DFT results

GaAg3 (R-3m) by MS2 => average DOS within approximately ±0.4 eV of the Fermi level 0.324 states/eV per atom
Hf2SiGeO8 (Cmmm) by GGA-PBE => bulk modulus B 220 GPa
MgCa(11-20) slab (R-3m), t_film = 7.4 Å by GGA-PBE => surface energy σ 0.49 J/m²
rock-salt SnSe(001) slab (Fm-3m), t_film = 17.8 Å by GGA-PBE => electron affinity χ 3.93 eV [measured: SnSe (orthorhombic (GeS-type, Pnma)): electron affinity 4.03 eV ((100) face, photoemission plus optical absorption)]
Al8Y3La (P-4m2) by DFT-LDA (remark: doubtful: it includes the strain energy of another functional's geometry) => ΔH_f -0.54 eV per atom
Al3GaIn2N6 (Cm), neutral F in an interstitial position (F_i), supercell size: 36 atoms, reference: pure elements by PBE+D3(BJ) (remark: doubtful: it includes the strain energy of another functional's geometry) => formation energy -0.02 eV
rock-salt CsCl (Fm-3m), S substituting for Cl, 1 in 16 by SevenNet-0+D3(BJ) (machine-learned potential) => substitution energy E_sub 3.03 eV
HfZr2TiS6O2 (C2) by MACE-MPA-0+D3(BJ) (machine-learned potential) (remark: doubtful: the cell and its end members may not have kept one structure) => alloy formation enthalpy from the C222 parent compounds HfZr2TiO8 and HfZr2TiS8 213.7 meV/atom